Calculated properties

Task: estimate the DFT-PBE result for FeNiP in P-62m.
Answer: cell volume per atom 11.0 Å3/atom

Q: What does r2SCAN+U give for Cl$_{6}$MgMn$_{2}$ in P4$_{2}$/mnm?
A: The maximum magnetic moment on an individual atom is 4.50 μB, the μ$_{0M}$ is 0.00 T and the energetic preference for ferromagnetism over the lowest-lying alternative ordering is -15 meV per magnetic atom.

Task: estimate the DFT-r2SCAN result for YRu in Pm-3m.
Answer: net spin moment 0.00 μ_B/atom

Task: estimate the DFT-r2SCAN result for Co$_{5}$Ni$_{2}$V in Pmmm.
Answer: maximum magnetic moment on an individual atom 2.00 μB, μ$_{0M}$ 1.29 T, absolute spin polarisation at the Fermi level 49 % and energetic preference for ferromagnetism over the lowest-lying alternative ordering 5 meV per magnetic atom

Q: What does r2SCAN+U give for BaCaFe4O8 in P-31m?
A: The density is 4.48 g/cm^3.

Task: estimate the r2SCAN+rVV10 result for KLiSe$_{2}$Zn in I-4m2.
Answer: density 3.95 g/cm^3, ΔE vs. competing phases -32 meV/atom and cohesive energy per atom 3.17 eV atom⁻¹

Q: What does r2SCAN+U give for chromium ferrite in Imma?
A: The calculated smallest direct gap is 1.83 eV.

Task: estimate the DFT-r2SCAN result for LaOOsSb in P4/nmm.
Answer: net spin moment 0.00 μ_B/atom

Task: estimate the HSEsol result for AlCdGaS$_{4}$ in I-4.
Answer: formation energy per atom -0.95 eV atom⁻¹

Q: What does DFT-r2SCAN give for FeMn$_{3}$Nb$_{2}$ in C2?
A: The calculated bandgap is 0.00 eV.

In the lab, AgDyGe (P-62m) shows a volume of 20.48 Å³/atom (diffraction).
Task: estimate the DFT-r2SCAN result for AgDyGe in P-62m.
Answer: cell volume per atom 20.5 Å3/atom

Task: estimate the DFT-PBE result for As$_{4}$IKO$_{6}$ in P6/mmm.
Answer: density 3.90 g/cm^3, ΔE vs. competing phases -28 meV/atom and cohesive energy per atom 4.01 eV atom⁻¹

Task: estimate the DFT-PBE result for CdOsP$_{8}$ in P-1.
Answer: density 5.13 g/cm^3, ΔE vs. competing phases 71 meV/atom, cohesive energy per atom 3.88 eV atom⁻¹ and density of states at the Fermi level 0.13 per eV per atom

Task: estimate the DFT-HSE06 result for AgAuI$_{2}$ in P-42m.
Answer: calculated smallest direct gap 2.72 eV

Q: What does r2SCAN+rVV10 give for Ba$_{3}$Br$_{3}$Sb in Pm-3m?
A: The cell volume per atom is 43.8 Å3/atom.

Q: What does DFT-r2SCAN give for MgPt in P4/mmm?
A: The cell volume per atom is 15.4 Å3/atom.